DFT results

AsAt3 in R-3 (at p = 3 GPa) was studied in B1WC, where its computed band gap equals 2.03 eV.
Hg2Mn3S2Te3 in R3m (at the lattice parameters of Hg2Zn3S2Te3) was studied in HSE06, where its largest spin moment on one atom equals 4.569 μB.
β-SrCN2 was studied in HSE06, where its computed band gap equals 4.37 eV.
Within MACE-MPA-0 (machine-learned potential), CdZn4O5 in R3m (+1% biaxial strain in the (0001) plane) is found to have an energy relative to the unstrained cell of 1.545 meV/atom and a mean in-plane stress, positive in tension of 1.847 GPa.
Cd3HgZn2Te6 in P3m1 was studied in HISS+SOC, where its elastic constant C13 equals 28.96 GPa, its elastic constant C33 equals 82.61 GPa, its elastic constant C44 equals 16.50 GPa, its Poisson's ratio (Hill average) equals 0.319, its longitudinal speed of sound in a polycrystal equals 3.398 km/s and its transverse speed of sound in a polycrystal equals 1.752 km/s.
hafnon (HfSiO4) ((001) biaxial strain, ε∥ = +3%, ε⊥ = 0) was studied in LAK, where its computed band gap equals 5.72 eV. In the lab, unstrained HfSiO4 (amorphous) shows a band gap of 6.0 eV.
ScPd5P in P4/mmm was studied in r2SCAN+D3(BJ), where its volume equals 15.1 Å³/atom.
SiP in R-3m (biaxially strained by -1% in the (0001) plane) was studied in HSE06+D3(BJ), where its computed smallest direct gap equals 2.818 eV. Experimentally, unstrained SiP (Cmc21) has a band gap of 1.71 eV.
Within GAM, CaCdAsH in P63mc (+0.5% uniaxial strain along [11-20]) is found to have an energy relative to the unstrained cell of 0.082 meV/atom and a uniaxial stress, positive in tension of 0.297 GPa.
Within SOGGA, ZrRhPdAu in Pmmm (+0.8% uniaxial strain along [010]) is found to have a density of states within about 0.2 eV of the Fermi level of 0.182 states/eV per atom, a mean Fermi velocity of 3.787 10⁵ m/s, an energy relative to the unstrained cell of 0.618 meV/atom and a uniaxial stress, positive in tension of 1.602 GPa.
Within HSE06, ordered Ga0.2Sc0.8N in I-4 is found to have a density of 3.855 g/cm³, a mean distance to the nearest neighbour of 2.041 Å, a lattice constant a of 7.579 Å, a lattice constant c of 4.793 Å and a mean distance from Sc to its 4 nearest neighbours of 2.097 Å.
Be3Mn3Se4Te2 in P3m1 was studied in r2SCAN (remark: not the ground state), where its energy of formation equals -0.64 eV/atom.